Q: What does MACE-MPA-0 (machine-learned potential) give for CrTiV2 in P4/mmm, tetragonal (remark: doubtful: the cell is unstable against strain in DFT)?
A: The elastic tensor component C44 is 16.60 GPa, the VRH Poisson's ratio is 0.388, the speed of sound (longitudinal, polycrystalline) is 5.499 km/s, the shear sound speed (polycrystalline) is 2.356 km/s and the Debye characteristic temperature from elastic data is 331.4 K.

Q: What does r2SCAN give for alpha-BeO (-2.25% [0001] uniaxial strain)?
A: The E_strained − E_unstrained is 5.402 meV per atom and the stress along the uniaxial loading direction (positive for tension) is -10.77 GPa.

Task: estimate the r2SCAN result for zincblende MgSe (-1.2% (111) biaxial strain).
Answer: length of lattice vector a 5.910 Å, D_calc 3.325 g/cm³, average nearest-neighbour interatomic distance 2.556 Å, smallest first-neighbour distance of magnesium 2.556 Å, longest Mg bond length in the first coordination shell 2.568 Å and out-of-plane strain ε_⊥ for the (111) orientation 0.920 %
Measurements on unstrained MgSe (cubic) find a density of 4.2 g/cm³.

Q: What does PBEsol give for NaBiSeTe in R3m?
A: The effective mass of electrons is 0.14 m₀.

Task: estimate the Vashishta (force field) result for zinc-blende InP in F-43m (+1.6% uniaxial strain along [110]).
Answer: E_strained − E_unstrained 1.644 meV per atom and stress along the uniaxial loading direction (positive for tension) 1.296 GPa

Q: What does PBEsol give for Ni4Ti in I4/m, tetragonal?
A: The electronic density of states near the Fermi level (within about 0.4 eV) is 1.245 states/eV per atom.

Task: estimate the rVV10 result for AgPSr2 in R-3m, rhombohedral.
Answer: formation energy -0.74 eV per atom

Q: What does r2SCAN give for Br4KPdRb in Pmmm, orthorhombic?
A: The V/N is 35.9 Å3/atom.

Task: estimate the r2SCAN result for AgC2SnZr4 in P-6m2, hexagonal.
Answer: electrical resistivity at 300 K 44.1 uOhm cm

Q: What does r2SCAN give for CsGaTe2 in P-1, triclinic (remark: without LO-TO splitting)?
A: The highest phonon wavenumber at q = 0 (without LO–TO splitting) is 232 cm⁻¹.

Q: What does MS-PBEl give for B4Cr in Immm, orthorhombic?
A: The formation energy is -0.23 eV per atom.

Q: What does AM05 give for FeO in Cmcm, orthorhombic?
A: The net spin moment is 0.00 μ_B/atom.

Q: What does PBEsol give for Br2I3InK4 in C2/m, monoclinic?
A: The ε_∞ (isotropic average) is 3.553 and the n_∞ (orientational average) is 1.885.

Q: What does r2SCAN give for Ge2HfO8Sn in C2/m, monoclinic (remark: without LO-TO splitting)?
A: The highest phonon wavenumber at q = 0 (without LO–TO splitting) is 816 cm⁻¹.

Q: What does PET-OMat-S (machine-learned potential) give for Ge3N8SiSn2 in R3m, rhombohedral?
A: The elastic tensor component C44 is 117.0 GPa, the VRH Poisson's ratio is 0.231, the empirical Vickers hardness estimate is 18.88 GPa, the speed of sound (longitudinal, polycrystalline) is 7.490 km/s, the shear sound speed (polycrystalline) is 4.430 km/s and the Debye characteristic temperature from elastic data is 655.3 K.

Q: What does r2SCAN give for thortveitite-type Ge2O7Sc2 (+1.5% (100) biaxial strain)?
A: The V/N is 12.7 Å3/atom.

Task: estimate the DD-r2SCANH result for CuNbO3 in C2/m, monoclinic (+2.4% (001) biaxial strain).
Answer: calculated minimum direct energy gap 2.416 eV
In experiments on unstrained CuNbO3 (C2/m), the smallest direct gap is 2.09 eV (powder, diffuse reflectance).

Task: estimate the r2SCAN result for AlBN2 in P-4m2, tetragonal ((110)-plane biaxial strain: +1.5%, cell clamped out of plane).
Answer: softest optical mode frequency at q = 0 (negative if unstable) 435.1 cm⁻¹

Task: estimate the HSE06 result for AsBiSc2 in P63/mmc, hexagonal (1.5 GPa).
Answer: V/N 23.2 Å3/atom

Task: estimate the LDA result for AuMgCu2 in P4/mmm.
Answer: formation energy -0.21 eV per atom

Q: What does PBEsol give for BLiTi in Cmcm, orthorhombic (remark: without LO-TO splitting)?
A: The highest phonon wavenumber at q = 0 (without LO–TO splitting) is 894 cm⁻¹.

Task: estimate the r2SCAN result for FePt2Ti in Fmmm, orthorhombic.
Answer: length of lattice vector a 5.497 Å, unit-cell parameter b 5.500 Å, unit cell dimension c 7.645 Å, D_calc 14.19 g/cm³, average nearest-neighbour interatomic distance 2.726 Å and mean interatomic distance between iron and its 12 nearest neighbouring atoms 2.734 Å

Task: estimate the HSE06 result for C2CdNiO6 in R-3, rhombohedral (+2% (0001) biaxial strain).
Answer: maximum local spin moment 1.785 μB, E_strained − E_unstrained 6.059 meV per atom and mean in-plane stress (negative in compression) 4.686 GPa

Task: estimate the PET-MAD-S 1.6 (machine-learned potential) result for Ga5Si in P-62m.
Answer: softest optical mode frequency at q = 0 (negative if unstable) -54.69 cm⁻¹